SnGeO4 in Cmmm; DFT-PBEsol; computed electronic band gap: 0.93 eV
orthorhombic LiMgN, ε_biax = -1.5% in the (100) plane; PBE0@PBE; computed electronic band gap: 4.09 eV; vs experiment: unstrained LiMgN (alloy, Fm-3m): band gap = 3.2 eV (photoacoustic spectroscopy)
CdZn₂Te₃ in P3m1; DFT (LDA); computed electronic band gap: 0.92 eV
LiBGeO₄ in I4̄; mBJ; computed electronic band gap: 7.03 eV
BaSe in Fm-3m, on the lattice of BaS; HSE06@PBE; computed electronic band gap: 2.45 eV; vs experiment: unstrained BaSe (Fm-3m): band gap = 3.6 eV
matlockite-type BaFCl in P4/nmm, uniaxial [110] strain of +1%; HSE06@PBE; computed electronic band gap: 6.88 eV
NiSi₂ in P4/mmm; DFT-PBEsol; computed electronic band gap: 0.00 eV
zinc-blende HgSe, at 1 gigapascals; HSEsol; computed electronic band gap: 0.00 eV; vs experiment: HgSe (F-43m) at ambient pressure: band gap = 0.0 eV (zero-gap material)
SnSi₅C₆ in C2, ε_biax = +1.6% in the (100) plane; DFT-r2SCAN; computed electronic band gap: 1.76 eV
In2Al3NP4 in Cm, +1% biaxial strain in the (010) plane; HSE06@PBE; computed electronic band gap: 1.21 eV
TaTiC₂ in P6₃mc, at 5 gigapascals; DFT-r2SCAN; computed electronic band gap: 0.00 eV
Bi₂OSI₂ in P4̄m2; rev-vdW-DF2; computed electronic band gap: 1.15 eV
TaNbO₅ in Pm, uniaxially strained by +2% along [100], zero transverse strain; GW (G₀W₀@PBE); computed electronic band gap: 3.15 eV
NbPt2Se6 in P-3m1, +3.6% shear strain between [1-100] and [0001]; optB88-vdW; computed electronic band gap: 0.00 eV
ordered W₀.₅Mo₀.₅N in P3̄m1, under +5.4% shear between [0001] and [112̄0]; DFT-PBEsol; computed electronic band gap: 0.00 eV
CoPtNi2Si4 in P21/m, -1.6% biaxial strain in the (001) plane; DFT-PBE; computed electronic band gap: 0.00 eV